First-principles data

compound; space group; system; expt.; theory; remark; result
Heusler SnTiRu₂; Fm3̄m; -; -; MACE-MPA-0 (a learned potential that was trained on PBE), at its own relaxed structure and not DFT's; -; volume per atom 15.3 A^3/atom
NH₄Cl; P4̄3m; -; -; B3LYP; -; "G (polycrystalline average) 10.5 GPa; polycrystalline elastic modulus E 27.1 GPa; isotropic Poisson ratio ν 0.286; elastic modulus C11 42.6 GPa; elastic modulus C12 10.4 GPa; elastic modulus C13 10.4 GPa"
Al₂Be₃Si₆O₁₈ beryl; -; -; a = 9.215 Å (beryl, 298 K, X-ray diffraction); optB86b-vdW; -; "unit-cell edge length a 9.279 Å; lattice parameter c 9.253 Å"
AlSb (aluminum antimonide); -; -; bulk modulus = 58.2 GPa; PBEsol, Reuss's bound at 300 K, on the crystal relaxed again in that; -; K0 53 GPa
K₂AgVS₄ (potassium silver vanadium sulfide); Fddd; -; a = 5.807, b = 12.939, c = 22.296 Å (diffraction, on the paper's own axes); SCAN; -; "unit-cell edge length a 5.759 Å; cell length b 12.947 Å; lattice parameter c 22.181 Å"
monoclinic CdSiO₃; -; -; band gap = 5.1 eV (powder, 10 K, synchrotron UV-VUV luminescence excitation edge); vdW-DF3-opt2; -; computed minimum direct band gap 2.66 eV
spinel CdCr2O4; Fd-3m; -; highest zone-centre phonon = 647 cm⁻¹ (cubic spinel, single crystal, 290 K, Raman scattering); r2SCAN+U, harmonic; without LO-TO splitting; ω_max(Γ) 692 cm-1
CsCl-type AuCs; -; -; -; r2SCAN0; -; computed minimum direct band gap 2.73 eV
GaSb (gallium antimonide); -; on the r2SCAN+rVV10 structure; band gap = 0.7 eV (zincblende, 300 K); G0W0 from HSE06; -; computed minimum direct band gap 1.08 eV
NiNb₂O₆ (nickel niobium oxide); Pbcn; -; -; LAK; -; Ni spin magnetic moment ms 1.69 μ_B
CsBi₄Te₆ (cesium bismuth telluride); C2/m; -; -; r2SCAN+rVV10, corrected for spin-orbit coupling; -; E_form -0.38 eV atom⁻¹
SrN₆; Fddd; -; -; PBE0; -; computed minimum direct band gap 5.75 eV
Mg₃SrSiN₄; I4₁/a; -; volume = 12.40 Å³/atom (293 K, diffraction); vdW-DF-cx; -; volume per atom 12.6 A^3/atom
SrIn₂O₄ (strontium indium oxide); Pnma; -; volume = 13.10 Å³/atom (diffraction); revPBE; -; volume per atom 14.1 A^3/atom
cubic CoSe₂; Pa3̄; -; Debye temperature = 345 K (calorimetric, low-temperature specific heat); vdW-DF2; -; "longitudinal sound velocity 4.33 km/s; transverse sound velocity 2.40 km/s; Debye temperature (ΘD) 296 K"
defect chalcopyrite In₂HgTe₄; -; on the r2SCAN+rVV10 structure; band gap = 0.86 eV (defect chalcopyrite, 298 K, structure assignment uncertain); HSE06 hybrid DFT; -; computed minimum direct band gap 1.30 eV
iodargyrite (AgI); -; -; a = 4.58, c = 7.494 Å (wurtzite, 298 K); BEEF-vdW; -; "unit-cell edge length a 4.759 Å; lattice parameter c 7.826 Å"
γ′-Fe₄N; -; -; Fe4N (P-43m): volume = 10.89 Å³/atom (diffraction); LAK; -; volume per atom 11.5 A^3/atom
β-pyrochlore Os₂KO₆; -; -; -; r2SCAN+D4; -; E_form -1.33 eV atom⁻¹
L12 PdAu3; Pm-3m; -; -; rVV10; -; volume per atom 17.8 A^3/atom
TaGa₃Sr₃Si₂O₁₄; P321; -; a = 8.293, c = 5.078 Å (diffraction); BLYP; -; "unit-cell edge length a 8.503 Å; lattice parameter c 5.165 Å"
BaDy₂CuO₅ (barium dysprosium copper oxide); Pnma; -; -; PBE+D3; -; E_form -2.78 eV atom⁻¹
CaSiN₂; Pbca; -; -; rVV10; -; E_form -1.30 eV atom⁻¹
Cu2ZnSnSe4; I-42m; -; Cu2ZnSnSe4 (I-4): highest zone-centre phonon = 236 cm⁻¹ (powder, Raman); r2SCAN+rVV10; without LO-TO splitting; ω_max(Γ) 232 cm-1
perovskite KZnF3; Pm-3m; on the r2SCAN structure; -; r2SCAN with independent particles and G0W0's gap, where absorption reaches 1 per μm; by direct transitions alone, 1.88 eV above the indirect gap; computed optical bandgap 10.23 eV
hexagonal perovskite Ta₄Ba₅O₁₅; -; -; volume = 14.23 Å³/atom (diffraction); r2SCAN meta-GGA; -; volume per atom 14.4 A^3/atom
NiCO₃; R3̄c; -; -; r2SCAN+rVV10; in its own antiferromagnetic order; net magnetization 0.00 μ_B/atom
B33 PdZr; -; -; -; r2SCAN-L; -; volume per atom 19.2 A^3/atom
chalcostibite CuSbS2; Pnma; -; volume = 20.70 Å³/atom (diffraction); HSE06 hybrid DFT; -; volume per atom 21.0 A^3/atom
Ti₅Ge₃ (titanium germanide); P6₃/mcm; -; -; vdW-DF3-opt2; -; Ti spin magnetic moment ms 0.00 μ_B
monoclinic VAg₃O₄; -; on the r2SCAN structure; -; CAM-B3LYP; -; computed bandgap 5.08 eV
alpha-SnSe; -; -; refractive index = 3.595 (long-wavelength limit, n infinity); r2SCAN+rVV10; of the electrons alone, at long wavelengths; "refractive index n 3.88; birefringence δ 0.253"